## Li5MnOF5 (P-6m2)
r2SCAN+U shifted to the HSE06 gap results
refractive index in the long-wavelength limit: 1.48
electronic dielectric constant: 2.18
n(589 nm): 1.49
optical birefringence (λ → ∞): 0.063
birefringence value (Δn) at λ = 589 nm: 0.072
Abbe's number: 42

## Na₂Ti₃Cl₈ (C2/m)
r2SCAN+U shifted to the HSE06 gap results
refractive index in the long-wavelength limit: 1.74
electronic dielectric constant: 3.02
n(589 nm): 1.78
optical birefringence (λ → ∞): 0.055
birefringence value (Δn) at λ = 589 nm: 0.084
Abbe's number: 19

## Na₃BiO₄ (P2/c)
r2SCAN shifted to the HSE06 gap results
refractive index in the long-wavelength limit: 1.91
electronic dielectric constant: 3.65
n(589 nm): 2.00
optical birefringence (λ → ∞): 0.085
birefringence value (Δn) at λ = 589 nm: 0.102
energy at which direct absorption first reaches 1 per micrometre: 2.90 eV

## InO(OH) (Pmn2₁)
r2SCAN shifted to the HSE06 gap results
refractive index in the long-wavelength limit: 1.89
electronic dielectric constant: 3.56
n(589 nm): 1.93
optical birefringence (λ → ∞): 0.011
birefringence value (Δn) at λ = 589 nm: 0.012
Abbe's number: 31

## Ba10MgMn6O24F2 (P1)
r2SCAN+U shifted to the HSE06 gap results
refractive index in the long-wavelength limit: 1.89
electronic dielectric constant: 3.58
n(589 nm): 1.95
optical birefringence (λ → ∞): 0.040
birefringence value (Δn) at λ = 589 nm: 0.047
energy at which direct absorption first reaches 1 per micrometre: 3.06 eV

## LiBaLuO3 (Cmcm)
r2SCAN shifted to the HSE06 gap results
refractive index in the long-wavelength limit: 1.91
electronic dielectric constant: 3.64
n(589 nm): 1.94
optical birefringence (λ → ∞): 0.040
birefringence value (Δn) at λ = 589 nm: 0.044
Abbe's number: 44

## Sr₂Fe₂OS₂F₂ (I4/mmm)
r2SCAN shifted to the HSE06 gap results
refractive index in the long-wavelength limit: 2.07
electronic dielectric constant: 4.30
n(589 nm): 2.15
optical birefringence (λ → ∞): 0.185
birefringence value (Δn) at λ = 589 nm: 0.235
Abbe's number: 18

## Bi2Se3 (P21/m)
r2SCAN+rVV10 shifted to the HSE06 gap results
refractive index in the long-wavelength limit: 3.72
electronic dielectric constant: 13.8
n(589 nm): 5.18
optical birefringence (λ → ∞): 0.288
birefringence value (Δn) at λ = 589 nm: 0.690
energy at which direct absorption first reaches 1 per micrometre: 1.60 eV
experiment: Bi2Se3 (R-3m): electronic permittivity 29 (single crystal, in the basal plane, infrared optics)